DFT results

Zn<sub>2</sub>SrSb<sub>2</sub> in No. 164 / PBE+D3(BJ) / computed band gap: 0.00 eV; vs experiment: band gap = 0.27 eV (polycrystal, thermal gap from the Seebeck maximum)
FeCo<sub>3</sub> in No. 12 / SevenNet-0 (machine-learned potential) / volume: 11.1 Å3/atom
forsterite (Mg<sub>2</sub>SiO<sub>4</sub>) in No. 62 / DFT-PBEsol / enthalpy of formation: -2.93 eV atom⁻¹; vs experiment: formation enthalpy = -2173 kJ/mol (forsterite, 298.15 K)
SnTiBa<sub>2</sub>O<sub>6</sub> in No. 123, ε<sub>biax</sub> = -1% in the (110) plane / DFT (LDA) / avg. in-plane stress (+ = tension): -3.868 GPa
Ga3N2As in I-4m2, -4.5% biaxial strain in the (100) plane, other dimensions held / DFT-PBE / N(E) within ~0.2 eV of E<sub>F</sub>: 0.081 states/eV per atom / E<sub>strained</sub> − E<sub>unstrained</sub>: 59.80 meV per atom / avg. in-plane stress (+ = tension): -14.95 GPa
MnZn2SiO5 in P4/nmm / PBE+U / largest atomic spin magnetic moment: 4.600 Bohr magnetons
NbTaS<sub>5</sub> in No. 38 / SevenNet-0 (machine-learned potential) (remark: doubtful: it relaxed to a cell whose proportions differ from the given one's by over 8%; without LO-TO splitting) / highest phonon wavenumber at q = 0 (without LO–TO splitting): 427 cm^-1
ordered Ga<sub>0.8</sub>Al<sub>0.2</sub>N in No. 82 / DFT-PBE / hole conductivity effective mass (directional harmonic mean): 0.431 m_e
InGa<sub>5</sub>N<sub>6</sub> in No. 10, using the Sc<sub>5</sub>InN<sub>6</sub> cell parameters / hybrid DFT (HSE06) / computed minimum direct band gap: 1.520 eV
IrTiO<sub>4</sub> in No. 119, uniaxial [110] strain of +2%, laterally clamped / SCAN / computed band gap: 0.00 eV
Ruddlesden–Popper Ti<sub>2</sub>Sr<sub>3</sub>O<sub>7</sub> in No. 139 / DFT-PBEsol / m<sub>e</sub>*: 0.58 m_e
SnSi4Ge5 in I-4m2 / B3LYP / computed minimum direct band gap: 1.364 eV
TaW3C2 in P63/mmc / BLYP / N(E) within ~0.4 eV of E<sub>F</sub>: 0.685 states/eV per atom
V6AuSi in Pm-3 / DFT (r2SCAN) (remark: doubtful: it includes the strain energy of another functional's geometry) / enthalpy of formation: -0.27 eV atom⁻¹
YLuSi2O7 in C2, +1% uniaxial strain along [001] / LAK / hole conductivity effective mass (directional harmonic mean): 2.748 m_e
Ru2GeSi in Fm-3m / DFT-PBE / frequency of the lowest Γ-point optical mode (negative values denote imaginary frequencies): 176.0 cm^-1
Al<sub>2</sub>Mo in No. 141, 2 GPa / DFT-PBE (remark: doubtful: the average over energy may be far from the value at the Fermi level itself, and can even change the other way) / N(E) within ~0.4 eV of E<sub>F</sub>: 0.775 states/eV per atom
cassiterite (SnO<sub>2</sub>), ε<sub>biax</sub> = +2% in the (110) plane / GW (G₀W₀@PBEsol) / computed band gap: 2.02 eV; vs experiment: unstrained SnO2 (P42/mnm): band gap = 3.6 eV (bulk)
Na<sub>3</sub>Sb in No. 25 / DFT (LDA) / N(E) within ~0.2 eV of E<sub>F</sub>: 0.228 states/eV per atom
CoFeMn<sub>2</sub> in No. 99, ε<sub>biax</sub> = -1.5% in the (110) plane / PW91 / N(E) within ~0.2 eV of E<sub>F</sub>: 1.005 states/eV per atom / mean Fermi speed: 1.869 10⁵ m/s / electron spin polarization in an energy window around E<sub>F</sub>: 54.41 % / largest atomic spin magnetic moment: 2.566 Bohr magnetons
CeCsO<sub>2</sub> in No. 123, +2% [001] uniaxial strain / DFT (LDA) / mean Fermi speed: 1.127 10⁵ m/s / largest atomic spin magnetic moment: 0.197 Bohr magnetons / E<sub>strained</sub> − E<sub>unstrained</sub>: 0.828 meV per atom / uniaxial stress (tension positive): 0.803 GPa
beta-SbO<sub>2</sub>, +3% [100] uniaxial strain / DFT-PBEsol / volume: 13.0 Å3/atom; vs experiment: unstrained SbO2 (C2/c): volume = 12.66 Å³/atom (diffraction)
Sb<sub>2</sub>S<sub>3</sub>, sheet, biaxially strained in plane by +1% / hybrid DFT (HSE06) / computed band gap: 2.03 eV
Pd<sub>3</sub>Pt<sub>2</sub>Fe<sub>2</sub> in No. 139 / DFT (r2SCAN) / N(E) within ~0.2 eV of E<sub>F</sub>: 1.007 states/eV per atom / electron spin polarization in an energy window around E<sub>F</sub>: -52.97 % / largest atomic spin magnetic moment: 3.140 Bohr magnetons
KScF4 in I-4m2 / DFT (LDA) / m<sub>e</sub>*: 2.44 m_e
cubic diamond (C) / PBEsol0 / computed band gap: 5.95 eV; vs experiment: band gap = 5.5 eV (diamond)
Al<sub>2</sub>RhRu<sub>3</sub>Ti<sub>2</sub> in No. 123 / DFT (r2SCAN) / N(E) within ~0.2 eV of E<sub>F</sub>: 0.302 states/eV per atom
MnPtNi2 in Pmmm / DFT-PBE / enthalpy of formation: -0.14 eV atom⁻¹
Cd<sub>5</sub>ZnTe<sub>6</sub> in No. 157, ε<sub>biax</sub> = +2% in the (0001) plane / PBEsol+D3 / computed band gap: 0.56 eV
ZnMgSi<sub>2</sub>O<sub>6</sub> in No. 146, -3.6% [11-20] uniaxial strain / rigid-ion Morse (force field) / volume: 9.1 Å3/atom
cubic InP in No. 216 / DFT-PBEsol / bulk modulus K: 67 GPa; vs experiment: bulk modulus = 72.7 GPa
V<sub>2</sub>IrAu<sub>2</sub>C<sub>5</sub> in No. 44 / DFT-PBE / a: 2.674 Å / b lattice parameter: 12.26 Å / lattice parameter c: 6.589 Å